{"formula": "HfCrCN", "sg": "R3m", "xc": "MACE-MPA-0 (machine-learned potential)", "formation enthalpy [eV per atom]": -0.76}
{"formula": "Ge3C", "sg": "P-4m2", "xc": "LDA+SOC", "remark": "doubtful: it includes the strain energy of another functional's geometry", "formation enthalpy [eV per atom]": 0.51}
{"formula": "LaCu4Ni", "sg": "Cmmm", "case": "-3% isotropic strain within the (001) plane", "xc": "PBEsol", "maximum first-shell bond length around copper [angstrom]": 2.498, "lattice strain perpendicular to the (001) planes [%]": 2.539}
{"formula": "ordered CoNiSi0.75Ge0.25", "sg": "Pm", "xc": "GFN1-xTB (tight binding)", "volume [Å3/atom]": 11.3}
{"formula": "Ru3Rh", "sg": "R-3m", "xc": "PBE", "lattice constant a [angstrom]": 2.696, "cell parameter along the c axis [angstrom]": 26.44, "density [g/cm³]": 12.15, "average nearest-neighbor distance ⟨dNN⟩ [angstrom]": 2.680}
{"formula": "ordered In0.75Ga0.25Te0.5Se0.5", "sg": "P3m1", "case": "+2% [1-100] uniaxial strain", "xc": "PBE+D3(BJ)", "strain energy [meV atom⁻¹]": 1.852, "uniaxial stress σ (positive in tension) [GPa]": 1.071}
{"formula": "TlBi2", "sg": "P6/mmm", "xc": "revTPSS", "volume [Å3/atom]": 30.8}
{"formula": "GaP", "sg": "P-6m2", "observed": "GaP (cubic, F-43m): bulk modulus 89 GPa", "xc": "PBEsol", "bulk modulus [GPa]": 85}
{"formula": "BaPbTi2O6", "sg": "I4mm", "xc": "PBE", "density [g/cm³]": 6.248, "average nearest-neighbor distance ⟨dNN⟩ [angstrom]": 2.021, "lattice constant a [angstrom]": 5.490, "cell parameter along the c axis [angstrom]": 9.457, "avg. NN distance at the Pb site (12 neighbors) [angstrom]": 2.922}
{"formula": "Sn3GeO8", "sg": "P2", "xc": "HSE06@PBE", "theoretical minimum vertical band gap [eV]": 3.041}
{"formula": "Ga5AlP6", "sg": "Cm", "xc": "PBE+D3", "formation enthalpy [eV per atom]": -0.46}
{"formula": "ordered VSe1.5Te0.5", "case": "sheet, +2.4% in-plane biaxial strain", "xc": "r2SCAN", "remark": "doubtful", "conduction band minimum below the vacuum level [eV]": 5.18}
{"formula": "ordered FeSn0.5Si0.5", "sg": "P-6m2", "xc": "PET-OMat-S (machine-learned potential)", "formation enthalpy [eV per atom]": -0.06}
{"formula": "CoCu", "sg": "P-6m2", "xc": "PBEsol", "magnetic moment [μB per atom]": 0.79}
{"formula": "CdSnN2", "sg": "P3m1", "case": "pressure: 3 GPa", "xc": "PBE", "density of states N(E) averaged over approximately EF ± 0.2 eV [states/eV per atom]": 0.178, "average vF [10⁵ m/s]": 1.778}
{"formula": "Ga2O3", "sg": "R3m", "observed": "Ga2O3 (beta (monoclinic), C2/m): highest zone-centre phonon 766.2 cm⁻¹ (single crystal, Raman spectroscopy)", "xc": "SevenNet-0 (machine-learned potential)", "remark": "without LO-TO splitting", "highest optical phonon frequency at Γ [cm⁻¹]": 640}
{"formula": "K6MnO4", "sg": "P63mc", "case": "spins antiparallel between neighbouring (0001) planes", "xc": "PBEsol", "lattice constant a [angstrom]": 8.449, "cell parameter along the c axis [angstrom]": 6.519, "density [g/cm³]": 2.913, "average nearest-neighbor distance ⟨dNN⟩ [angstrom]": 2.369}
{"formula": "ZrPt3Si3Ge", "sg": "Pm", "case": "pressure: 8 GPa", "xc": "PBEsol", "density of states N(E) averaged over approximately EF ± 0.2 eV [states/eV per atom]": 0.400}
{"formula": "ScZnGe", "sg": "P-62m", "xc": "PET-OMat-S (machine-learned potential)", "lowest q = 0 optical phonon frequency ν_opt (minus sign if imaginary) [cm⁻¹]": 80.05}
{"formula": "cubic SrF2", "sg": "Fm-3m", "case": "+0.8% isotropic strain within the (110) plane", "xc": "MACE-MPA-0 (machine-learned potential)", "strain energy [meV atom⁻¹]": 0.774, "average of the two in-plane principal stresses (tension taken as positive) [GPa]": 0.905}
{"formula": "ZnTa2O6", "sg": "P42/mnm", "observed": "ZnTa2O6 (Pbcn): band gap 4.36 eV", "xc": "PBE0@PBE", "theoretical minimum vertical band gap [eV]": 5.412}
{"formula": "ordered InP0.75As0.25", "sg": "Cm", "xc": "r2SCAN+D3(BJ)", "theoretical minimum vertical band gap [eV]": 0.825}
{"formula": "ordered Sr0.5Ca0.5O", "sg": "P-6m2", "xc": "PBEsol", "theoretical energy gap [eV]": 3.00}
{"formula": "WMo3Te8", "sg": "Imm2", "case": "-3.6% biaxial strain in the (001) plane", "xc": "rev-vdW-DF2", "average of the two in-plane principal stresses (tension taken as positive) [GPa]": -4.390}